Q: What does r2SCAN+U give for ScMoO2 [C2/c]?
A: The calculated density is 5.14 g/cm³ and the signed distance to the hull of all other phases (positive above) is 277 meV per atom.

Task: estimate the DFT-r2SCAN result for Au₇Pd [Fm3̄m].
Answer: calculated density 17.95 g/cm³, signed distance to the hull of all other phases (positive above) 3 meV per atom, E_coh per atom 3.55 eV atom⁻¹ and electronic density of states at the Fermi level N(E_F) 0.28 per eV per atom

Q: What does DFT-r2SCAN give for OScTi [Imma]?
A: The shear modulus is 81 GPa and the tensile modulus is 204 GPa.

Q: What does DD-RSH-CAM with spin-orbit coupling give for Cd₂SeTe [P4̄m2]?
A: The computed difference between the lowest direct and fundamental band gaps (E_dir − E_g) in DD-RSH-CAM is 0.00 eV.

Q: What does DFT-r2SCAN give for the NSc₃Zn₃(100) surface [Fd3̄m]?
A: The surface energy is 1.80 J m-2.

Task: estimate the DFT-r2SCAN result for InS₄Sc₈ [I4/m].
Answer: electron–phonon coupling constant times mean square phonon energy (r2SCAN, including any spin–orbit correction) 81 meV² and logarithmic average phonon frequency ω_log in r2SCAN, including any spin-orbit correction 17.5 meV

Q: What does r2SCAN+rVV10 give for HoLiPbSe₃ [Pnma]?
A: The E_form is -1.46 eV atom⁻¹.

Task: estimate the DFT-r2SCAN result for B₄ScY [P6/mmm].
Answer: computed bandgap energy 0.00 eV

Q: What does DFT-r2SCAN give for B₃LaO₁₀Sr₄ [Cm]?
A: The incompressibility is 92 GPa.

Task: estimate the r2SCAN+D4 result for HgSb2 [P-3m1].
Answer: calculated density 6.59 g/cm³, signed distance to the hull of all other phases (positive above) 101 meV per atom and electronic density of states at the Fermi level N(E_F) 0.05 per eV per atom

Q: What does DFT-r2SCAN give for GaMnV₆ [Pm3̄]?
A: The average volume per atom is 13.2 Å³/atom.

Q: What does DFT-r2SCAN give for chromium(III) telluride [P3̄1c]?
A: The largest atomic magnetic moment is 3.36 μ_B, the saturation magnetization is 0.55 T, the abs((N_↑ − N_↓)/(N_↑ + N_↓)) at E_F is 77 % and the energy of the lowest non-ferromagnetic order relative to the ferromagnetic state is 34 meV per magnetic atom.
When it is measured, the ordered moment is 2.1 μB (for Cr, neutron diffraction) and the net moment is 0.8 μB/atom (from magnetisation measurements).

Q: What does DFT-r2SCAN give for the schafarzikite-type zinc antimonite(210) surface?
A: The surface energy is 0.39 J m-2.

Q: What does r2SCAN+rVV10 give for chalcopyrite magnesium silicon arsenide (remark: without LO-TO splitting)?
A: The maximum zone-center phonon frequency (no LO-TO splitting) is 396 cm^-1.

Q: What does DFT-HSE06 give for Mg2Cd3Se5 [I-4m2]?
A: The E_form is -1.02 eV atom⁻¹.

Q: What does DD-r2SCANH give for Br₃NdSc [C2/m] (remark: 4f levels left out)?
A: The computed bandgap energy is 1.21 eV.

Q: What does ensemble Monte Carlo (on r2SCAN's valleys corrected by HSE06, with an input set by hand) give for sulvanite-type copper niobium sulfide (bands: hse06, direction: fastest, kelvin: 600, field: 100, length: 50, screening: 0.0409) (remark: with an input chosen by hand)?
A: The electron drift velocity at 100 kV/cm and 600 K is 0.12 10⁷ cm/s, the average electron energy at 100 kV/cm and 600 K is 0.091 eV, the transient electron drift velocity averaged over the initial 50 nm at 100 kV/cm and 600 K is 0.12 10⁷ cm/s and the MC-simulated electron mobility μ_n along the applied field at T = 600 K is 13 cm2/V·s.

Task: estimate the r2SCAN+rVV10 result for the tristrontium aluminate(001) surface [I4/mmm].
Answer: IP 3.70 eV

Task: estimate the DFT-r2SCAN result for the (11-22) surface of ScHf3 [P63/mmc].
Answer: surface energy 2.04 J m-2

Q: What does AMSET without the carriers' screening of phonons (r2SCAN's bands fitted to HSE06's, with spin-orbit coupling) give for stannum indium sulfide [R3m]?
A: The p-type carrier mobility at 600 K computed with AMSET is 1 cm2/V·s, the maximum p-type power factor at 600 K from AMSET is 7.6 μW/(cm K²), the AMSET-predicted Seebeck coefficient α at n_h = 10¹⁹ cm⁻³ and T = 600 K is 607 μV/K, the dimensionless figure of merit at 600 K, optimized over hole concentration, for an assumed phonon thermal conductivity is 0.39, the μ_h (AMSET, 600 K, second-best axis) is 1 cm2/V·s and the polar optical phonon scattering rate of holes in the pure crystal at 600 K is 372.1 per ps.

Q: What does DFT-r2SCAN give for the (30-1) surface of Fe5B2 [C2/c]?
A: The vacuum work function is 4.40 eV.

Task: estimate the r2SCAN, from the Fermi surface result for BNb₂S MAX phase.
Answer: ⟨ω_p⟩ 5.01 eV

Task: estimate the r2SCAN+rVV10 result for Hg₂O₄Te [C2/c].
Answer: calculated density 8.50 g/cm³, signed distance to the hull of all other phases (positive above) 9 meV per atom and E_coh per atom 2.97 eV atom⁻¹

Q: What does DFT-r2SCAN give for yttrium borate [Cmcm]?
A: The electronic dielectric permittivity ε_el (r2SCAN meta-GGA) is 3.34.